* TiGeSi₂O₈ (#156): PBEsol+U (remark: doubtful) me* 1.27 m0
* Mn₃Co₂Ni (#164): SevenNet-0 (machine-learned potential) single-crystal elastic constant C44 26.38 GPa
* Mg₂CdSe₂S (#36): HSE06@PBE computed band gap 3.04 eV
* Pt₂Si (#194), at a pressure of 6 GPa: PBE cell length a 4.076 Å, ρ 15.76 g/cc, mean distance to the closest neighbouring atom 2.505 Å, smallest first-neighbour distance of silicon 2.353 Å, distance from silicon to the furthest atom in its first coordination sphere 2.353 Å, ΔV/V0 -3.295 % [measured: Pt2Si (α, ZrH2 type, I4/mmm) at ambient pressure: density = 15.196 g/cm³ (at 34 at.% Si, X-ray density)]
* 4H-SiC, starting from P63mc structure 2: PBE E_f -0.27 eV atom⁻¹ [measured: formation enthalpy = -66.6 kJ/mol, or -0.345 eV/atom (4H)]
* Ta2O5 (Cmmm), at 5 GPa: PET-MAD-S 1.6 (machine-learned potential) (remark: without LO-TO splitting) highest phonon wavenumber at q = 0 (without LO–TO splitting) 859 cm-1
* Ni₂Pt₂GeSi₃ (#6), at a pressure of 5 GPa: PBE computed band gap 0.00 eV
* CoNi₃Cu₂Sn₂ (#6), (010) biaxial strain, ε = +2.4%: PBE total magnetic moment per atom 0.10 μ_B/atom
* HfSiC2 (P63mc), -0.8% biaxial strain in the (0001) plane: PBEsol hole eff. mass (directional harmonic avg.) 0.299 m0, E(ε) − E(0) 1.441 meV per atom, ⟨σ∥⟩ (tension positive) -2.274 GPa
* Na₂Bi₂SO₃ (#44), at a pressure of 2 GPa: PBE cell length a 4.681 Å, b 4.756 Å, cell parameter along the c axis 14.12 Å, ρ 5.749 g/cc, mean distance to the closest neighbouring atom 2.352 Å, distance from bismuth to the furthest atom in its first coordination sphere 2.386 Å
* Na₂ZnSe₂ (#72): PBE computed band gap 1.80 eV [measured: band gap = 2.9 eV (powder, diffuse reflectance)]
* InCN₂ (#194): PET-OMAD-S (machine-learned potential) E_f 0.18 eV atom⁻¹
* KH₂PO₃S (#8), (100) biaxial strain, ε = +3%: PBE E(ε) − E(0) 2.337 meV per atom, ⟨σ∥⟩ (tension positive) 0.765 GPa
* hexagonal InGaO₃, +3% [0001] uniaxial strain: PBEsol computed smallest direct gap 1.636 eV [measured: unstrained InGaO3 (β-Ga2O3 type, C2/m): band gap = 3.3 eV (approximate)]
* KI (Pm-3m), +0.8% biaxial strain in the (110) plane: LDA (remark: doubtful) hole eff. mass (directional harmonic avg.) 0.768 m0
* InGa₃Se₂S₂ (#156), ε_biax = -2.25% in the (0001) plane, all other strains zero: optB88-vdW computed smallest direct gap 1.052 eV